1. trigonal Te (P3121, no. 152): GGA-PBE shear modulus (Hill average) 14.66 GPa, Young's modulus (Hill average) 35.58 GPa, elastic constant C11 28.79 GPa, elastic constant C12 6.94 GPa, elastic constant C13 19.63 GPa [expt.: shear modulus = 16 GPa (trigonal), Young's modulus = 41 GPa, C11 = 32.57 GPa (single crystal), C12 = 9 GPa (single crystal, 293 K, ultrasonic), C13 = 25.7 GPa (trigonal, single crystal, 298 K)]
2. rhombohedral ZnMnSeTe (R-3m, no. 166), alternating spin-up and spin-down (0001) planes: LDA density 7.082 g/cm³, mean distance to the nearest neighbour 2.604 Å